Computed values

PbGe2C3 in P3m1 / DFT-r2SCAN / atomic volume 14.0 Å3/atom
rutile SnO2 in P42/mnm, uniaxially strained by +1.6% along [001] / LAK (remark: without LO-TO splitting) / highest phonon wavenumber at q = 0 (without LO–TO splitting) 757 cm^-1; vs measured: unstrained SnO2 (rutile, P42/mnm): highest zone-centre phonon 777 cm⁻¹ (single crystal, B2g mode)
Zr3TiSi4 in Pm / optB86b-vdW / density of electronic states g(E) within roughly 0.2 eV on either side of the Fermi level 0.293 states/eV per atom
Ca4ZnBi in P4mm / PET-MAD-S 1.6 (machine-learned potential) (remark: without LO-TO splitting) / highest phonon wavenumber at q = 0 (without LO–TO splitting) 221 cm^-1
Ge / DFT-r2SCAN / atomic volume 22.9 Å3/atom; vs measured: volume 22.63 Å³/atom (diffraction)
HfV3O8 in Pm / SevenNet-l3i5 (machine-learned potential) (remark: without LO-TO splitting) / highest phonon wavenumber at q = 0 (without LO–TO splitting) 905 cm^-1
rock-salt TiN in Fm-3m, +1.5% biaxial strain in the (001) plane / r²SCAN+rVV10 / atomic volume 9.6 Å3/atom; vs measured: unstrained TiN (Fm-3m): volume 9.49 Å³/atom (diffraction)
RuFe2Pt in P4/mmm / DFT-PBE (remark: not the ground state) / density of electronic states g(E) within roughly 0.2 eV on either side of the Fermi level 1.630 states/eV per atom / degree of spin polarisation around EF -22.02 % / largest local spin magnetic moment μ_spin 2.921 Bohr magnetons
Ni3TeO6 in R3, +1% biaxial strain in the (0001) plane / DFT-PBEsol / magnetic moment 0.20 μB/atom
BaCaZr2O6 in Amm2 / PBE0@PBE / computed band gap 6.00 eV
RuCoNi2 in Cc, uniaxially strained by -1.2% along [100] / DFT-PBE / atomic volume 11.7 Å3/atom
TaSbSe5 in Cmmm, at 20 GPa / DFT-r2SCAN / density of electronic states g(E) within roughly 0.4 eV on either side of the Fermi level 0.596 states/eV per atom
WMoGeSi3 in Amm2, uniaxially strained by -2.25% along [001] / PW91 (remark: doubtful) / density of electronic states g(E) within roughly 0.2 eV on either side of the Fermi level 0.093 states/eV per atom
Sr2ZnN2 in I4/mmm, (001) in-plane biaxial strain of +2% / DFT-PBEsol / atomic volume 19.1 Å3/atom; vs measured: unstrained Sr2ZnN2 (I4/mmm): volume 19.24 Å³/atom (diffraction)
RuPtNi2Al8 in C2, strained +2.25% in shear between [010] and [100] / DFT-PBE / average nearest-neighbour interatomic distance 2.527 Å / minimum first-shell distance around Ru 2.508 Å / d_max from Ru to its first coordination shell 2.610 Å
K3V3O8 in P-3m1 / PBE+U / atomic volume 15.5 Å3/atom
CdZnW2O8 in P2, (100) in-plane biaxial strain of +1.5% / DFT-PBE (remark: doubtful) / hole eff. mass (directional harmonic avg.) 1.150 m_e
Ti4NbN5 in C2/m / PET-OMAD-S (machine-learned potential) (remark: without LO-TO splitting) / highest phonon wavenumber at q = 0 (without LO–TO splitting) 604 cm^-1
RuRh in P2/m / SevenNet-0 (machine-learned potential) / atomic volume 14.1 Å3/atom
InGaS2 in R3m, lattice fixed to that of InGaSe2 / PBEsol+D3(BJ) / Hill-averaged shear modulus GH 13.49 GPa / E_Hill 30.40 GPa / C11 64.12 GPa / C12 11.44 GPa / C13 2.62 GPa
Ga2AlSb3 in Pm, uniaxially strained by +1% along [001] / HSE06@PBE / computed smallest direct gap 0.881 eV
Cd2SSe in R3m, (0001) in-plane biaxial strain of +0.5% / DFT-PBEsol / me* 0.07 m_e
CeLaRu4 in F-43m, external pressure of 8 GPa / DFT-PBE (remark: doubtful) / density of electronic states g(E) within roughly 0.2 eV on either side of the Fermi level 0.924 states/eV per atom
pyrochlore Lu2Hf2O7 / DFT-PBE / compression modulus 176 GPa
NaInB2C2 in P-3m1, at 6 GPa / DFT-PBEsol / lattice parameter along the a axis 2.796 Å / c-axis length 9.141 Å / theoretical density 4.921 g/cm³ / average nearest-neighbour interatomic distance 1.974 Å / minimum first-shell distance around C 1.615 Å / d_max from C to its first coordination shell 1.615 Å
Bi3AsSe3Te3, freestanding sheet / DFT (LDA) (remark: doubtful) / electron affinity χ 5.09 eV
α-Al2O3 in R-3c / DFT-PBEsol / computed band gap 5.71 eV; vs measured: band gap 8.8 eV (α (sapphire))
CdZn9 in Amm2, (001) in-plane biaxial strain of -1.5% / DFT-r2SCAN (remark: doubtful) / elastic strain energy 1.285 meV atom⁻¹
L12 PtCu3 / rev-vdW-DF2 / compression modulus 172 GPa
InLiMoO4 in Cm / DFT-PBE / atomic volume 19.6 Å3/atom
MgZn4O5 in Cm / DFT (LDA) (remark: doubtful: it includes the strain energy of another functional's geometry) / formation enthalpy -1.94 eV/atom
AlN in F-43m, -1% uniaxial strain along [001] / DFT-PBE (remark: without LO-TO splitting) / highest phonon wavenumber at q = 0 (without LO–TO splitting) 642 cm^-1; vs measured: AlN (F-43m): highest zone-centre phonon 646 cm⁻¹ (film, infrared spectroscopic ellipsometry)